Calculated properties

Crystal & Space group & Case & Functional & Remark & Result & expt. \\
\hline
HfS$_3$ & - & arsenic atom occupying a sulfur lattice site (AsS) (4-fold site) in a sheet, 8.33% As doping & DFT-HSE06 & - & computed maximum gap around the Fermi energy 0.520 eV; computed HOMO-LUMO gap 0.000 eV & - \\
α-cristobalite SiO2 & P41212 & Sb substituting for Si, 1 in 8 & PBE+D3 & - & computed maximum gap around the Fermi energy 3.101 eV; computed HOMO-LUMO gap 0.811 eV & undoped SiO2 (amorphous, fused silica): band gap 9.0 eV (298 K) \\
Li$_{16}$N$_8$Nb$_2$O & R$\bar{3}$ & lead atom occupying a lithium lattice site (PbLi) (next to 5 Li and 4 N), on 1 of 16 sublattice sites & DFT-PBEsol & doubtful: the moment doesn't fit the electron count, so bands are partly filled on this k-mesh & computed maximum gap around the Fermi energy 0.991 eV; computed HOMO-LUMO gap 0.000 eV & - \\
CdMg$_5$O$_6$ & C2/m & - & DFT-PBE & - & computed maximum gap around the Fermi energy 2.817 eV; computed HOMO-LUMO gap 2.817 eV & - \\
MoNa$_2$O$_6$Ti & R3 & bismuth atom occupying a titanium lattice site (BiTi), on 1 of 4 sublattice sites & DFT-PBEsol & doubtful & computed maximum gap around the Fermi energy 0.809 eV & - \\
AlGaN$_2$ & R$\bar{3}$m & neutral gallium-site vacancy (VGa), 28 atoms/cell & DFT-PBE & doubtful: the moment doesn't fit the electron count, so bands are partly filled on this k-mesh & computed maximum gap around the Fermi energy 2.689 eV; computed HOMO-LUMO gap 0.000 eV & - \\
AlAsInSb & R3m & neutral indium-site vacancy (VIn), 28 atoms/cell & DFT-PBE & doubtful: the moment doesn't fit the electron count, so bands are partly filled on this k-mesh & computed maximum gap around the Fermi energy 0.219 eV; computed HOMO-LUMO gap 0.000 eV & - \\
zincblende AlSb & - & - & HSE06@PBE & - & computed maximum gap around the Fermi energy 1.760 eV; computed HOMO-LUMO gap 1.760 eV & band gap 1.58 eV (sphalerite, 300 K, indirect) \\
AlInN$_5$Sc$_3$ & Cm & neutral scandium-site vacancy (VSc) (site 3 of 3), 30 atoms/cell & DFT-r2SCAN & doubtful: the moment doesn't fit the electron count, so bands are partly filled on this k-mesh & computed maximum gap around the Fermi energy 1.885 eV; computed HOMO-LUMO gap 0.000 eV & - \\
GeO$_4$Si & Cmmm & subjected to -2.25% equibiaxial strain parallel to (001), a {001} plane of the underlying tetragonal lattice & PBE0 & - & computed maximum gap around the Fermi energy 6.245 eV; computed HOMO-LUMO gap 6.245 eV & - \\
beta-Sn3N4 & P63/m & C substituting for N (site 2 of 2), 1 in 16 & HSEsol & - & computed maximum gap around the Fermi energy 1.159 eV; computed HOMO-LUMO gap 1.159 eV; total spin moment per cell 1 Bohr magnetons; highest spin moment of any atom 0.547 Bohr magnetons & undoped Sn3N4 (γ, spinel, Fd-3m): band gap 1.55 eV \\
Al$_3$As$_2$P & Cm & magnesium atom occupying an aluminum lattice site (MgAl) (site 2 of 6), on 1 of 18 sublattice sites & DFT (LDA) & - & computed maximum gap around the Fermi energy 1.491 eV; computed HOMO-LUMO gap 0.000 eV & - \\
MgO$_4$Zn$_3$ & Pm$\bar{3}$m & - & PBEsol+D3 & - & computed maximum gap around the Fermi energy 0.938 eV; computed HOMO-LUMO gap 0.938 eV & Mg0.25Zn0.75O (alloy, wurtzite, P63mc): band gap 3.8 eV (film, 300 K, optical absorption) \\
SSeSn & P3m1 & - & HSE06+D3(BJ) & - & computed maximum gap around the Fermi energy 1.207 eV; computed HOMO-LUMO gap 1.207 eV & SSeSn (alloy, P-3m1): band gap 1.59 eV (nanostructure, diffuse reflectance) \\
Pb2Sn4S3Se3 & Pm & neutral Sn vacancy (site 1 of 4), 24-atom cell & DFT-PBE & - & computed maximum gap around the Fermi energy 0.311 eV; computed HOMO-LUMO gap 0.000 eV & - \\
AlGaO$_6$Sc$_2$ & R3 & zirconium atom occupying a scandium lattice site (ZrSc) (site 2 of 2), on 1 of 8 sublattice sites & DFT-PBEsol & - & computed maximum gap around the Fermi energy 4.229 eV; computed HOMO-LUMO gap 0.000 eV & - \\
Ge$_2$HfO$_8$Zr & I$\bar{4}$ & neutral germanium-site vacancy (VGe) (site 1 of 2), 24 atoms/cell & BLYP & - & computed maximum gap around the Fermi energy 3.181 eV; computed HOMO-LUMO gap 0.344 eV & - \\
MgZrTiO5 & Amm2 & N substituting for O (next to 2 Mg and 2 Ti), 5% N & PBE0 & doubtful & computed maximum gap around the Fermi energy 3.212 eV & - \\
I$_2$SSb$_2$Se & Pmn2$_1$ & neutral lithium in an interstitial position (Li$_\text{i}$), 24 atoms/cell & PBE+D3 & - & computed maximum gap around the Fermi energy 1.329 eV; computed HOMO-LUMO gap 0.000 eV & - \\
CSi & I$\bar{4}$m2 & neutral carbon-site vacancy (VC), +1% biaxial strain in the (001) plane, 32-atom supercell & DFT-PBEsol & doubtful: the moment doesn't fit the electron count, so bands are partly filled on this k-mesh & computed maximum gap around the Fermi energy 1.365 eV; computed HOMO-LUMO gap 0.000 eV & undoped CSi (4H, P63mc): band gap 3.2 eV (indirect) \\
MoO$_6$W & Pc & - & r2SCANh & - & computed maximum gap around the Fermi energy 2.565 eV; computed HOMO-LUMO gap 2.565 eV & - \\
CoF$_4$Na & Cmmm & oxygen atom occupying a fluorine lattice site (OF) (next to 1 Co), 12.5% O doping & DFT (LDA) & doubtful & computed maximum gap around the Fermi energy 0.412 eV & - \\
O$_4$TiZr & Pmc2$_1$ & phosphorus atom occupying an oxygen lattice site (PO) (next to 1 Ti and 2 Zr), on 1 of 16 sublattice sites & DFT-PBEsol & - & computed maximum gap around the Fermi energy 0.815 eV; computed HOMO-LUMO gap 0.539 eV & undoped O4TiZr (alloy, Pbcn): band gap 3.65 eV (diffuse reflectance at room temperature) \\
HfO$_4$Ti & P2$_1$2$_1$2 & - & PBE0 & - & computed maximum gap around the Fermi energy 5.004 eV; computed HOMO-LUMO gap 5.004 eV & HfO4Ti (orthorhombic, Pbcn): optical gap 3.42 eV (nanostructure, nanocrystalline sputtered film, allowed indirect transition, optical transmission) \\
F$_6$K$_2$Pt & P$\bar{3}$m1 & oxygen atom occupying a fluorine lattice site (OF), 16.7% O doping & HSE06@PBE & doubtful & computed maximum gap around the Fermi energy 2.225 eV & - \\
Ba2ScTaO6 & P4/mmm & neutral H interstitial, 30-atom cell & HSEsol & - & computed maximum gap around the Fermi energy 1.680 eV; computed HOMO-LUMO gap 1.680 eV; total spin moment per cell 1 Bohr magnetons; highest spin moment of any atom 0.343 Bohr magnetons & undoped Ba2ScTaO6 (Fm-3m): band gap 4.66 eV (powder, diffuse reflectance) \\
BaO$_6$SrTi$_2$ & R3m & - & DFT-r2SCAN & - & computed maximum gap around the Fermi energy 2.636 eV; computed HOMO-LUMO gap 2.636 eV & Ba0.5Sr0.5TiO3 (alloy, Pm-3m): optical gap 3.05 eV (film, spin-coated at 5500 rpm on Si, annealed at 850 C, Tauc plot from reflectance) \\
O$_5$Ta$_2$ & Cmmm & tungsten atom occupying a tantalum lattice site (WTa), 25% W doping & DFT-PBE & - & computed maximum gap around the Fermi energy 1.791 eV; computed HOMO-LUMO gap 0.000 eV & O5Ta2 (phase not stated): band gap 4.0 eV (n-type) \\
h-MgO & - & neutral interstitial magnesium (Mg$_\text{i}$), 32 atoms/cell & PBEsol+D3(BJ) & - & computed maximum gap around the Fermi energy 2.987 eV; computed HOMO-LUMO gap 0.000 eV & undoped MgO (Fm-3m): band gap 7.6 eV \\
MoSSeTe$_2$W & P1 & - & DFT (LDA) & - & computed maximum gap around the Fermi energy 0.646 eV; computed HOMO-LUMO gap 0.646 eV & - \\
Hf$_2$O$_8$SiSn & I$\bar{4}$m2 & neutral hafnium-site vacancy (VHf) (4-fold site), 24 atoms/cell & DFT-r2SCAN & - & computed maximum gap around the Fermi energy 2.666 eV; computed HOMO-LUMO gap 0.000 eV & - \\
CdZn2Te3 & P3m1 & neutral Cd-on-Zn antisite (site 1 of 2), 24-atom cell & AM05 & - & computed maximum gap around the Fermi energy 0.967 eV; computed HOMO-LUMO gap 0.967 eV & - \\